DFT results

At the r2SCAN meta-GGA level, BaPaOF5 (C2) shows a heat of formation of -4.06 eV atom⁻¹. At the r2SCAN+U level, orthorhombic LiNiAsO4 (Cmcm) (element: Li) shows an energy above hull after full Li removal of 111 meV atom⁻¹. According to r2SCAN meta-GGA, monoclinic lithium cobaltate (P21/m) (ISPIN = 1) has a mean atomic volume of 8.0 A^3/atom. Experiment gives LiCoO2 (R-3m) a volume of 8.04 Å³/atom (298 K, diffraction). At the r2SCAN meta-GGA level, CeHfF7 (P21) (remark: the magnetic order is undecided) shows a maximum local moment m_max of 0.94 μB, a spontaneous magnetization of 0.08 T and a lowest energy among non-FM spin configurations, referenced to FM of 0.0 meV per magnetic atom. According to r2SCAN meta-GGA, triclinic Li4P4O8N4H4·4H2O (P-1) has a mass density of 1.99 g/cm^3, a formation energy ΔEcp relative to the most competing phases of 64 meV atom⁻¹ and a cohesive energy (E_coh) of 4.30 eV atom⁻¹. At the rev-vdW-DF2 level, BiCdO2Cl (P4mm) shows a mean atomic volume of 20.4 A^3/atom. Measurements on BiCdO2Cl (P21/m) find a volume of 18.65 Å³/atom (293 K, diffraction). According to r2SCAN+U, orthorhombic Pb2CoTaO6 (Imm2) has a mass density of 9.67 g/cm^3 and a formation energy ΔEcp relative to the most competing phases of 105 meV atom⁻¹. At the r2SCAN meta-GGA level, hexagonal Na3P (P63/mmc) shows a mean atomic volume of 23.1 A^3/atom. Experiment gives it a volume of 23.32 Å³/atom (165 K, diffraction). At the r2SCAN+rVV10 level, triclinic Co3Fe2O5(OH)5 (P1) shows a net spin moment of 0.00 μ_B/atom. At the r2SCAN+U level, rhombohedral Ni5O8 (R-3m) shows a maximum local moment m_max of 1.67 μB, a spontaneous magnetization of 0.00 T and a lowest energy among non-FM spin configurations, referenced to FM of -106 meV per magnetic atom. At the r2SCAN meta-GGA level, monoclinic Ca9Ag2Zn7 (P2/m) shows a calculated bandgap energy of 0.00 eV. At the r2SCAN meta-GGA level, orthorhombic LaWO3 (Pnma) shows a mass density of 9.37 g/cm^3, a formation energy ΔEcp relative to the most competing phases of 354 meV atom⁻¹ and a cohesive energy (E_coh) of 6.68 eV atom⁻¹. At the r2SCAN+rVV10 level, orthorhombic ZnMnSe2 (Pna21) shows a maximum local moment m_max of 4.23 μB, a spontaneous magnetization of 0.00 T and a lowest energy among non-FM spin configurations, referenced to FM of -82 meV per magnetic atom. According to HSE06 hybrid DFT, orthorhombic LaAuO3 (Ama2) has a calculated direct band gap of 3.49 eV. According to an optimally tuned hybrid (PBE-based, with a spin-orbit correction), hexagonal rubidium telluride (P63/mmc) has a calculated smallest vertical gap minus fundamental gap at the optimally tuned hybrid level of 0.00 eV. According to HSE06 hybrid DFT, tetragonal LiCa2FeN2 (P42/mcm) has a heat of formation of -0.66 eV atom⁻¹. According to r2SCAN meta-GGA, tetragonal NpPt15Al4 (P4/m) (remark: the magnetic order is undecided) has a maximum local moment m_max of 2.86 μB, a spontaneous magnetization of 0.00 T, a Fermi-level spin polarization magnitude of 0.0 % and a lowest energy among non-FM spin configurations, referenced to FM of -4 meV per magnetic atom. At the r2SCAN+U level, monoclinic Co4Fe5Ge3O16 (Cm) shows a mass density of 5.53 g/cm^3. At the DFT (PBE) level, tetragonal HfSi2N4 (I-4) shows a net spin moment of 0.00 μ_B/atom. According to r2SCAN meta-GGA, TiVIr3Zn (P4/nmm) has a mean atomic volume of 14.0 A^3/atom. According to r2SCAN meta-GGA, rhombohedral barium manganate(V) (R-3m) has a mean atomic volume of 15.6 A^3/atom. In experiments on it, the volume is 15.53 Å³/atom (295 K, diffraction). At the DD-RSH-CAM level, monoclinic lithium metaphosphate (C2/c) shows a calculated bandgap energy of 10.97 eV. According to HSE06 hybrid DFT, rhombohedral CaY2HfO6 (R3) has a calculated direct band gap of 6.32 eV, a mass density of 5.91 g/cm^3 and a formation energy ΔEcp relative to the most competing phases of 50 meV atom⁻¹. At the r2SCAN+rVV10 level, monoclinic Hf3TeSe5 (Cm) shows a mass density of 7.21 g/cm^3, a formation energy ΔEcp relative to the most competing phases of 15 meV atom⁻¹ and a cohesive energy (E_coh) of 5.44 eV atom⁻¹.